Simulation summary

ordered GaSe<sub>0.5</sub>S<sub>0.5</sub> [C2/m, no. 12], two-dimensional (2D) nanosheet, 2-layer / HSE06@PBE / calculated band gap E<sub>g</sub> 2.52 eV
galena (PbS), (110) surface plane, 10.6-Å-thick slab / GGA-PBE (remark: doubtful: the gap is so narrow that the bands may be crossed or inverted) / calculated band gap E<sub>g</sub> 0.09 eV; vs measured: bulk PbS (Fm-3m): band gap = 0.4 eV (bulk)
GeSb2Te4 [R3m], sheet, 1 layer / rev-vdW-DF2 / calculated band gap E<sub>g</sub> 0.38 eV
zinc-blende GaN / GGA-PBEsol / calculated band gap E<sub>g</sub> 1.61 eV; vs measured: band gap = 3.24 eV (zincblende, 300 K, direct)
zinc-blende Si<sub>0.5</sub>Ge<sub>0.5</sub>, (110) surface plane, film thickness: 7.9 Å, termination: H / PBE0@PBE / calculated band gap E<sub>g</sub> 2.49 eV; vs measured: Si0.5Ge0.5 (alloy, amorphous): optical gap = 1.45 eV (film, hydrogenated a-Si,Ge:H, about 50 at.% Ge, glow discharge, Tauc plot)
α-quartz SiO2 [P3221], (0001) surface, 5.5 Å film / LDA / calculated band gap E<sub>g</sub> 3.65 eV; vs measured: bulk SiO2 (quartz, P3121): band gap = 9.0 eV (approximate)
Zr<sub>4</sub>PtPd<sub>3</sub>Si<sub>4</sub> [Pm, no. 6] / HSE06 / calculated band gap E<sub>g</sub> 0.00 eV
BaSrZrTiO<sub>6</sub> [Pmm2, no. 25] / HSE06 / calculated band gap E<sub>g</sub> 3.91 eV
BaZrS<sub>3</sub> [P3m1, no. 156] / WC / calculated band gap E<sub>g</sub> 1.23 eV; vs measured: BaZrS3 (Pnma): band gap = 1.92 eV (single crystal, 295 K, band-to-band photoluminescence)
rutile TiO2 [P42/mnm] / HSE06 / calculated band gap E<sub>g</sub> 3.34 eV; vs measured: band gap = 3.05 eV (rutile, 298 K)
InGaPAs [Cm, no. 8] / HSE06@PBE / calculated band gap E<sub>g</sub> 0.84 eV
eta2-AlCu, (010) surface plane, 6.0-Å-thick slab / r²SCAN / calculated band gap E<sub>g</sub> 0.00 eV; vs measured: bulk AlCu (C2/m): band gap = 0 eV (metallic, no gap)